{"formula": "Sr2PdIn3", "sg": "Cm", "xc": "DFT-r2SCAN", "formation energy per atom [eV per atom]": -0.7}
{"formula": "mitrofanovite Pt3Te4", "xc": "r²SCAN+rVV10", "formation energy per atom [eV per atom]": -0.3}
{"formula": "NiBiTe", "sg": "Pmn21", "xc": "DFT-HSE06", "atomic volume [A^3/atom]": 23}
{"formula": "InTlCs2O4", "sg": "P2/m", "xc": "MACE-MPA-0 (machine-learned potential)", "θD from elastic constants [K]": 252.7}
{"formula": "ThCaRb2O4", "sg": "P2/m", "case": "+3.6% biaxial strain in the (010) plane, other dimensions held", "xc": "MS1", "calculated E_gap [eV]": 3.3}
{"formula": "CuRhHf4", "sg": "P4/mmm", "xc": "DFT-r2SCAN", "intrinsic resistivity at 300 K [μΩ·cm]": 25}
{"formula": "VBaO2", "sg": "R-3m", "xc": "DFT-HSE06", "remark": "not the ground state; without LO-TO splitting", "maximum zone-center phonon frequency (no LO-TO splitting) [cm-1]": 439}
{"formula": "GaInPSb", "sg": "Pmm2", "case": "+3% uniaxial strain along [100]", "xc": "DFT-PBEsol", "strain energy [meV atom⁻¹]": 5.387, "axial stress under uniaxial loading (tensile positive) [GPa]": 2.006}
{"formula": "GaLiSSe", "sg": "I212121", "xc": "DFT-HSE06", "calculated E_gap [eV]": 3.7}
{"formula": "purple plague (Al2Au)", "sg": "Fm-3m", "case": "-1% biaxial strain in the (111) plane", "xc": "DFT-HSE06", "min. optical phonon freq. at Γ (imag. as negative) [cm-1]": 229.8}
{"formula": "beta-V2O5", "sg": "P21/m", "case": "+2.4% uniaxial strain along [100], other dimensions held", "xc": "r²SCAN+D3(BJ)", "min. optical phonon freq. at Γ (imag. as negative) [cm-1]": 87.53}
{"formula": "InMgSrLa", "sg": "F-43m", "xc": "vdW-DF-cx", "N(E) within ~0.2 eV of EF [states/eV per atom]": 0.662, "average vF [10⁵ m/s]": 3.302}
{"formula": "SrLaZnIn", "sg": "F-43m", "xc": "sX-LDA", "N(E) within ~0.2 eV of EF [states/eV per atom]": 0.618, "average vF [10⁵ m/s]": 3.820}
{"formula": "NaKAsH", "sg": "P3m1", "xc": "MACE-MPA-0 (machine-learned potential)", "min. optical phonon freq. at Γ (imag. as negative) [cm-1]": 60.52}
{"formula": "Pd2Fe2Cr", "sg": "I4/mmm", "case": "at 3 GPa", "xc": "PBEsol+SOC", "remark": "doubtful", "calculated E_gap [eV]": 0.0}
{"formula": "NO2", "sg": "P-1", "xc": "optB86b-vdW", "atomic volume [A^3/atom]": 13, "expt.": "NO2 (P21/c): volume = 13.54 Å³/atom (228 K, diffraction)"}
{"formula": "Cd3Au3Ag2", "sg": "C2/m", "xc": "MACE-MPA-0 (machine-learned potential)", "atomic volume [A^3/atom]": 19}
{"formula": "Sn3SbO4F3", "sg": "R3", "xc": "DFT-r2SCAN", "hole eff. mass (directional harmonic avg.) [mₑ]": 2.263}
{"formula": "Al5AgNbTi", "sg": "P4/mmm", "xc": "DFT-HSE06", "remark": "doubtful: it includes the strain energy of another functional's geometry", "formation energy per atom [eV per atom]": -0.2}
{"formula": "CaMg2H6", "sg": "P4/mmm", "case": "+2.4% biaxial strain in the (110) plane, other dimensions held", "xc": "DFT-PBEsol", "static dielectric constant κ": 15}
{"formula": "Ca2SnO4", "sg": "Pbam", "case": "at 6 GPa", "xc": "DFT-PBEsol", "calculated E_gap [eV]": 3.1, "expt.": "Ca2SnO4 (Pbam) at ambient pressure: band gap = 5.05 eV"}
{"formula": "Sc3InO6", "sg": "R-3", "xc": "DFT-PBEsol", "remark": "without LO-TO splitting", "maximum zone-center phonon frequency (no LO-TO splitting) [cm-1]": 656}
{"formula": "Ga2PSb", "sg": "I-42d", "xc": "MN15", "calculated direct gap Eg,dir [eV]": 2.816}
{"formula": "PbRhHfLi", "sg": "F-43m", "xc": "DFT (LDA)", "calculated direct gap Eg,dir [eV]": 1.760}